Ti₃NbNi₂ (space group P4/mmm, #123)
functional: PET-OMat-S (machine-learned potential)
atomic volume: 14.9 Å^3/atom

La₅Ag₄Cd (space group P4/mmm, #123)
functional: r2SCAN
electronic DOS in a window of about ±0.2 eV centered on the Fermi energy: 0.902 states/eV per atom

ZnSiO₃ (space group Amm2, #38), cell parameters taken from ZnGeO₃
functional: SevenNet-0 (machine-learned potential)
bulk modulus K: 52 GPa
experiment: unstrained ZnSiO3 (ilmenite): bulk modulus = 216 GPa (K' assumed 4, static compression XRD)

MoRuIrO₆ (space group P-3m1, #164), P-3m1-ordered, unlike-pair fraction 0%
functional: PBEsol
formation energy from the elements: -1.07 eV/atom

La2Te2S (space group R-3m), -3% biaxial strain in the (0001) plane
functional: rev-vdW-DF2
atomic volume: 33.5 Å^3/atom

CdHg₃BeTe₅ (space group R3m, #160)
functional: HSE06
theoretical E_g (direct): 0.533 eV

Ba3Cr2O8 (space group R-3m), +1.5% biaxial strain in the (10-10) plane
functional: r2SCAN
remark: doubtful: the cells may differ in a second way, such as a distortion that only some of them made, so their differences needn't come from the stated change
highest spin magnetic moment among all atomic sites: 0.752 μB
E(ε) − E(0): -3.113 meV atom⁻¹

Cs4NiPtSe4 (space group Cm)
functional: HSEsol
theoretical E_g (direct): 2.322 eV

BaCu₂S₂ (space group I4/mmm, #139), +1.5% [110] uniaxial strain, lateral dimensions fixed
functional: PBEsol
lowest Γ-point phonon frequency excluding acoustic modes (imaginary reported as negative): 68.41 cm^-1

As₂O₃ (space group P6₃mc, #186), under 12 GPa
functional: B1WC
theoretical E_g (direct): 2.420 eV
median ħω of optical transitions: 6.508 eV
experiment: As2O3 (monoclinic, P21/c) at ambient pressure: band gap = 4.0 eV

InGa2Al3As6 (space group P3m1)
functional: PBEsol
Θ_D (elastic): 326.4 K

Ba₆HfTi₃O₁₄ (space group Amm2, #38), cell parameters taken from Ba₆HfZr₃O₁₄
functional: r2SCAN
effective mass of electrons: 0.81 m₀

monoclinic NaSbS₂ (space group C2/c, #15), input structure in space group P-1
functional: r2SCAN
d_min(Na–any atom): 2.916 angstrom

K₃TeO₃F₃ (space group R3, #146), biaxially strained by -3% in the (0001) plane
functional: HSE06
atomic volume: 17.1 Å^3/atom

Zn₅STe₄ (space group I-4, #82)
functional: r2SCAN
formation energy from the elements: -0.63 eV/atom

fergusonite LuNbO₄ (space group C2/c, #15), biaxially strained by +4.5% in the (001) plane
functional: PBEsol
optical absorption threshold at 10 per micron: 4.277 eV
reflectance (589 nm): 16.28 %
589 nm refractive index: 2.353
imaginary part of the refractive index at 589 nm: 0.000
193 nm refractive index: 2.627

RuRhNiIr (space group Cmm2, #35)
functional: PBEsol
electronic DOS in a window of about ±0.2 eV centered on the Fermi energy: 1.697 states/eV per atom
average Fermi velocity: 3.027 10⁵ m/s

SrCu₂S₂ (space group P-3m1, #164)
functional: r2SCAN50
theoretical E_g (direct): 4.991 eV

ZrW₂C₂ (space group Immm, #71)
functional: PET-MAD-S 1.6 (machine-learned potential)
remark: without LO-TO splitting
ω_max(Γ): 685 cm^-1

La3CeCu2O8 (space group Amm2), at 6 GPa
functional: r2SCAN
total magnetic moment per atom: 0.01 μ_B/atom

AuIn₂SnBi (space group P3m1, #156)
functional: HSE06
remark: doubtful: it includes the strain energy of another functional's geometry
formation energy from the elements: -0.02 eV/atom

In₅P₂Bi₂Sb (space group C2, #5)
functional: MACE-MPA-0 (machine-learned potential)
bulk modulus K: 43 GPa

C₁₀H₈N₂ (space group P2₁/c, #14), under 4.5 GPa
functional: r2SCAN+D3(BJ)
atomic volume: 8.2 Å^3/atom
experiment: C10H8N2 (P21/c) at ambient pressure: volume = 10.67 Å³/atom (100 K, diffraction)

Hf₂SiGe (space group Pmmm, #47)
functional: revTPSS
electronic DOS in a window of about ±0.2 eV centered on the Fermi energy: 0.446 states/eV per atom
average Fermi velocity: 4.798 10⁵ m/s